iron(III) phosphate (FePO4) [#173]
functional: r²SCAN+U
density: 2.02 g/cm³
energy above competing phases: 38 meV/atom
observed: FePO4 (α, trigonal, P3121): density = 3.02 g/cm³

potassium hexachlorotantalate(IV) (K2TaCl6) [#139]
functional: r²SCAN+rVV10
density: 3.32 g/cm³
energy above competing phases: 7 meV/atom
cohesive energy: 3.96 eV/atom
observed: K2TaCl6 (phase not stated): density = 3.017 g/cm³

LaLiSb2 [#129]
functional: GGA-PBE
formation energy: -0.9 eV/atom

ErS2 [P4/nmm]
functional: GGA-PBEsol
density: 6.94 g/cm³
states at Fermi level: 0.14 per eV per atom

MnO [I-4m2]
functional: r²SCANh
calculated band gap: 1.4 eV
observed: MnO (Fm-3m): band gap = 3.6 eV (298 K)

AlB2-type lutetium diboride [#191]
functional: GGA-PBE
formation energy: -0.7 eV/atom

La3MoN5 [I4/mcm]
functional: r²SCAN+rVV10
formation energy: -1.5 eV/atom

hexagonal Y2O2S [P-3m1]
functional: GGA-PBE
calculated least direct gap: 3.35 eV

spinel magnesium indium sulfide
functional: GGA-PBE
volume: 23 Å³/atom
observed: volume = 21.80 Å³/atom (diffraction)

Ru2TaZr [#225]
functional: r2SCAN meta-GGA
volume: 16 Å³/atom

CuBi2CsS4 [#36]
functional: GGA-PBE
volume: 28 Å³/atom
observed: volume = 26.35 Å³/atom (diffraction)

thortveitite-type chromium(II) diphosphate, compare: mixture
functional: LDA against the same mixture
energy in LDA above the mixture of its competing phases: 157 meV per atom

Al2CuNi [#65]
functional: r2SCAN meta-GGA
formation energy: -0.5 eV/atom

ErSmLi2Te4 [#166]
functional: optB86b-vdW
formation energy: -1.3 eV/atom

Be3Zn2Se5 [#5]
functional: r²SCANh
net magnetic moment: 0.0 μB/atom

Pb3(PO4)2 [Cm]
functional: r²SCAN+rVV10
volume: 13 Å³/atom
observed: Pb3(PO4)2 (C2/c): volume = 13.72 Å³/atom (diffraction)